CoTa2 (I4/mcm), uniaxial strain ε = +1.6% along [001] / DFT (r2SCAN) / mean transverse strain ε_trans: -0.428 %
AgPbTeF (P4/nmm) / PBEsol+SOC / calculated smallest direct gap: 1.098 eV
PbCuAu2Te4 (I-42m) / hybrid DFT (HSE06) / formation energy per atom: -0.1 eV per atom
LiHfIrSn (F-43m) / BLYP / hole effective mass (harmonic mean over directions): 0.641 m₀ / G_VRH: 61.67 GPa / VRH Young's modulus: 160.6 GPa / elastic stiffness constant C11: 184.7 GPa / elastic stiffness constant C12: 110.6 GPa
Mo2ReSnS8 (Amm2) / HSEsol / density of states within about 0.4 eV of the Fermi energy: 0.203 states/eV per atom
Au2KAs (Cmcm) / PET-MAD-S 1.6+D3(BJ) (machine-learned potential) / frequency of the lowest Γ-point optical mode (negative values denote imaginary frequencies): 21.23 1/cm
Al3GaSc3N7 (R3m), uniaxial strain ε = -1% along [1-100] / hybrid DFT (HSE06) / calculated bandgap energy: 2.2 eV
Cu5Au2Ni (Pmmm), lattice fixed to that of NiZn2Cu5 / DFT (r2SCAN) / mean NN distance: 2.521 Å / average nearest-neighbor distance at the 12-coordinate Au site: 2.555 Å
VHf3O8 (P-4m2) / SevenNet-0 (machine-learned potential) / volume per atom: 11 Å3/atom
Mo3Ni2O8 (P63mc), (0001)-plane biaxial strain: +2% / DFT (r2SCAN) (remark: doubtful: this method may have relaxed the cell to another structure than the given one) / cell length a: 5.870 Å / lattice parameter c: 9.916 Å / theoretical density: 5.985 g cm⁻³ / mean NN distance: 1.971 Å / shortest O–X distance (X in the first shell): 1.867 Å / longest O–neighbour distance in the first coordination sphere: 2.163 Å; vs experimental value: unstrained Mo3Ni2O8 (P63mc): a = 5.757, c = 9.88 Å (300 K, powder diffraction)
Zn7CdO8 (P3m1), +2% biaxial (11-20) strain at constant perpendicular cell length / hybrid DFT (HSE06) / mean NN distance: 2.020 Å / shortest Zn–X distance (X in the first shell): 2.000 Å / longest Zn–neighbour distance in the first coordination sphere: 2.030 Å
InSbTe2 (R3m) / rVV10 / volume per atom: 35 Å3/atom
CdO (P3m1) / SevenNet-0 (machine-learned potential) / volume per atom: 17 Å3/atom; vs experimental value: CdO (Fm-3m): volume 12.95 Å³/atom (diffraction)
thortveitite (Sc2Si2O7), at 2.5 GPa / HLE17 (remark: doubtful) / hole effective mass (harmonic mean over directions): 3.830 m₀
AlFeU (P-62m) / PET-OMat-S (machine-learned potential) / G_VRH: 29.54 GPa / VRH Young's modulus: 82.39 GPa / elastic stiffness constant C11: 141.7 GPa / elastic stiffness constant C12: 123.6 GPa / elastic stiffness constant C13: 111.3 GPa / elastic stiffness constant C33: 205.3 GPa
Pb2V (P6222) / rMS-RPBEl (remark: not the ground state) / net magnetization: 1.0 μB per atom